With PET-OMat-S (machine-learned potential), we obtain for Hf$_2$NbSi$_4$Zr (Pmmm) a volume of 17.4 Å^3/atom.
With PBE, we obtain for As$_2$Nb (Pa$\bar{3}$) a volume of 21.6 Å^3/atom. Experimentally, As2Nb (C2/m) has a volume of 18.01 Å³/atom (295 K, diffraction).
With PBEsol, we obtain for tetragonal As$_2$BaNi$_2$ (I4/mmm) a volume of 19.3 Å^3/atom.
With PBE, we obtain for Hf$_2$S (P6$_3$/mmc) (-0.8% (0001) biaxial strain) a volume of 19.3 Å^3/atom.
With SevenNet-0 (machine-learned potential), we obtain for Fe$_3$MnNi$_{12}$ (P4/mmm) a volume of 11.1 Å^3/atom.
Calculations on fcc Ca (Fm$\bar{3}$m) with LDA yield a volume of 37.6 Å^3/atom. Experiment gives Ca (Fm-3m) a volume of 43.63 Å³/atom (299 K, diffraction).
Calculations on ordered MoS$_{1.5}$Se$_{0.5}$ (P3m1) (+3.6% uniaxial strain parallel to [11$\bar{2}$0]) with PET-MAD-S 1.6+D3(BJ) (machine-learned potential) yield a volume of 18.9 Å^3/atom.
With PBE, we obtain for TmCoB4 (Pbam) a volume of 9.2 Å^3/atom.
With PBEsol, we obtain for AsBrK$_2$Li$_2$ (R3m) (under 1 GPa pressure) a volume of 30.6 Å^3/atom.
With PBEsol, we obtain for B1 PbSe a volume of 29.0 Å^3/atom. Measurements on it find a volume of 28.45 Å³/atom (120 K, diffraction).
Calculations on trigonal Se (under 2 GPa pressure) with PET-MAD-S 1.6+D3(BJ) (machine-learned potential) yield a volume of 24.5 Å^3/atom. Measurements on Se (P3121) at ambient pressure find a volume of 27.26 Å³/atom (diffraction).
Calculations on Ba$_2$S$_6$TiV (P$\bar{3}$m1) (+1.5% (11$\bar{2}$0) biaxial strain) with LDA yield a volume of 21.0 Å^3/atom.